{"formula": "Rb4KF5", "sg": "I4/m", "xc": "DFT (PBEsol)", "formation energy [eV per atom]": -2.67}
{"formula": "monoclinic Cu₄HfZrSe₆ (copper hafnium zirconium selenide)", "sg": "Pm, no. 6", "xc": "r2SCAN+D3(BJ)", "volume [Å³ per atom]": 21.3}
{"formula": "monoclinic CaPt₃P (calcium platinum phosphide)", "sg": "C2/m, no. 12", "xc": "HSE06 hybrid DFT", "density of states within about 0.4 eV of the Fermi level [states/eV per atom]": 0.333}
{"formula": "cubic W₃Au intermetallic", "sg": "Fm-3m, no. 225", "xc": "DFT (PBEsol)", "density of states within about 0.4 eV of the Fermi level [states/eV per atom]": 1.009}
{"formula": "monoclinic Sc₄FeCoSi₂Ge₂", "sg": "Cm, no. 8", "xc": "HSE12s", "calculated band gap [eV]": 0.00}
{"formula": "rhombohedral Y₈ZnP₃Te₄", "sg": "R-3m, no. 166", "case": "neutral tellurium vacancy defect (Vac_Te) (site 1 of 2), calculated in a cell of 32 atoms", "xc": "DFT (PBEsol)", "density of states within about 0.4 eV of the Fermi level [states/eV per atom]": 0.568}
{"formula": "MgGa2SiAs4", "sg": "I-42m", "case": "(100) surface, 5.8 Å film", "xc": "DFT (PBEsol)", "surface energy [J/m²]": 0.89}
{"formula": "scheelite-type praseodymium arsenate", "xc": "PBEsol+SOC", "magnetic moment [μB per atom]": 0.33}
{"formula": "orthorhombic zirconium tungstate (ZrW₂O₈)", "sg": "Pmn2₁, no. 31", "case": "lanthanum-on-zirconium substitution (La_Zr), 1-in-4 replacement", "xc": "r2SCAN meta-GGA", "calculated widest gap near the Fermi level [eV]": 3.771, "calculated gap between filled and empty levels [eV]": 0.000, "lab value": "undoped ZrW2O8 (P213): band gap = 4.0 eV (powder)"}
{"formula": "orthorhombic HfWMo₂Si₈ (hafnium tungsten molybdenum silicide)", "sg": "Cmmm, no. 65", "case": "neutral silicon vacancy defect (Vac_Si) (next to 2 Hf, 1 Mo, 9 Si and 2 W), supercell size: 24 atoms, reference: pure elements", "xc": "SOGGA", "remark": "doubtful: it includes the strain energy of another functional's geometry", "formation energy [eV]": 3.33}
{"formula": "tetragonal LaPtInGa₂ intermetallic", "sg": "P4/nmm, no. 129", "case": "(100) surface, film thickness 8.8 Å", "xc": "HSE06 hybrid DFT", "density of states within about 0.2 eV of the Fermi level [states/eV per atom]": 0.448}
{"formula": "orthorhombic Al₄TiGeO₁₀", "sg": "Amm2, no. 38", "xc": "r2SCAN+rVV10", "formation energy [eV per atom]": -3.05}
{"formula": "orthorhombic CrPd₆Zn intermetallic", "sg": "Pmmm, no. 47", "case": "mercury-on-zinc substitution (Hg_Zn), 1-in-4 replacement", "xc": "r2SCAN meta-GGA", "density of states within about 0.4 eV of the Fermi level [states/eV per atom]": 0.917, "net spin moment of the cell [μB]": 0.004, "largest spin moment on one atom [μB]": 3.435}
{"formula": "triclinic rubidium hydrogen selenate (RbHSeO₄)", "sg": "P1, no. 1", "xc": "HSE06 hybrid DFT", "calculated widest gap near the Fermi level [eV]": 6.012, "calculated gap between filled and empty levels [eV]": 6.012}
{"formula": "hexagonal W₂Ir₃Co₃ intermetallic", "sg": "P-6m2, no. 187", "xc": "HSE06 hybrid DFT", "density of states within about 0.4 eV of the Fermi level [states/eV per atom]": 0.301, "spin polarisation near the Fermi level [%]": -14.46, "largest spin moment on one atom [μB]": 1.760}
{"formula": "cubic platinum disulfide (PtS₂)", "sg": "Fd-3m, no. 227", "case": "neutral sulfur-on-platinum antisite (S_Pt), 24-atom host supercell, S-rich regime", "xc": "TPSS", "remark": "doubtful: it includes the strain energy of another functional's geometry", "formation energy [eV]": 1.76}
{"formula": "tetragonal Sc₅PtAu₄ intermetallic", "sg": "P4/mmm, no. 123", "case": "(110) surface, film thickness 7.1 Å", "xc": "r2SCAN meta-GGA", "remark": "doubtful", "density of states within about 0.2 eV of the Fermi level [states/eV per atom]": 0.862}
{"formula": "tetragonal yttrium tantalate (YTaO₄)", "sg": "I4₁md, no. 109", "case": "(110) surface, film thickness 4.9 Å", "xc": "MGGAC", "ionization energy [eV]": 8.19}
{"formula": "Zr₂InN MAX phase", "case": "scandium-on-zirconium substitution (Sc_Zr), 1-in-16 replacement", "xc": "MS-PBEl", "density of states within about 0.4 eV of the Fermi level [states/eV per atom]": 0.383}
{"formula": "SrNiCu2", "sg": "R3m", "case": "(11-20) surface, 6.2 Å film", "xc": "MS1", "work function [eV]": 3.39}
{"formula": "triclinic TiNb₄WC₄ (titanium niobium tungsten carbide)", "sg": "P-1, no. 2", "case": "neutral niobium vacancy defect (Vac_Nb) (site 2 of 2), supercell size: 30 atoms, reference: pure elements", "xc": "SevenNet-0 (machine-learned potential)", "formation energy [eV]": 3.89}
{"formula": "monoclinic In₂AlAs₂Sb(010) surface", "sg": "Cm, no. 8", "case": "film thickness 4.3 Å", "xc": "TASK", "ionization energy [eV]": 5.36}
{"formula": "cubic Nb₆MoRu intermetallic", "sg": "Pm-3, no. 200", "case": "tantalum-on-niobium substitution (Ta_Nb), 1-in-24 replacement", "xc": "r2SCAN meta-GGA", "lattice constant a [Å]": 5.175, "mean distance from the doped site to its 14 nearest neighbours [Å]": 3.003, "change in volume per atom [%]": -0.001}
{"formula": "L12 VCo₃", "xc": "DFT (PBEsol)", "volume [Å³ per atom]": 10.4, "lab value": "VCo3 (P6/mmm): volume = 11.21 Å³/atom (diffraction)"}
{"formula": "orthorhombic MnRhSi (manganese rhodium silicide)", "sg": "Pnma, no. 62", "case": "gold-on-rhodium substitution (Au_Rh), 1-in-8 replacement", "xc": "DFT (PBEsol)", "substitution energy [eV]": 1.38}
{"formula": "Nb4Sn3", "sg": "I4/mmm", "xc": "PBEsol+DMFT", "largest lasting moment of a d shell in the paramagnet [μB]": 0.124, "largest instantaneous moment of a d shell [μB]": 1.749, "mass enhancement of the quasiparticles": 1.114}
{"formula": "MoPt2Si3", "sg": "Pmc21", "case": "Cu substituting for Pt (10-fold site), 1 in 8", "xc": "DFT (PBEsol)", "density of states within about 0.4 eV of the Fermi level [states/eV per atom]": 0.253}
{"formula": "CuAu5Sn4", "sg": "I4", "case": "(110) surface, 5.9 Å film", "xc": "r2SCAN+SOC", "remark": "doubtful", "density of states within about 0.2 eV of the Fermi level [states/eV per atom]": 0.364}
{"formula": "NaRhSe2", "sg": "R-3m", "xc": "PET-OMat-S (machine-learned potential)", "remark": "without LO-TO splitting", "highest zone-center phonon [cm⁻¹]": 222}
{"formula": "tetragonal PtAu₃ intermetallic", "sg": "I4/mmm, no. 139", "case": "(100) surface, film thickness 10.3 Å", "xc": "HSE06 hybrid DFT", "work function [eV]": 5.31}
{"formula": "AlB2-type hafnium diboride", "sg": "P6/mmm, no. 191", "case": "chromium-on-hafnium substitution (Cr_Hf), 1-in-8 replacement", "xc": "DFT-LDA", "remark": "doubtful", "density of states within about 0.4 eV of the Fermi level [states/eV per atom]": 0.212, "net spin moment of the cell [μB]": 0.001, "largest spin moment on one atom [μB]": 0.000}
{"formula": "orthorhombic CrIr₃Ru₂ intermetallic", "sg": "Amm2, no. 38", "xc": "r2SCAN meta-GGA", "density [g/cm³]": 16.96, "mean distance to the nearest neighbour [Å]": 2.631, "lattice constant a [Å]": 4.278, "lattice constant b [Å]": 2.705, "lattice constant c [Å]": 14.05, "mean distance from Ru to its 12 nearest neighbours [Å]": 2.679}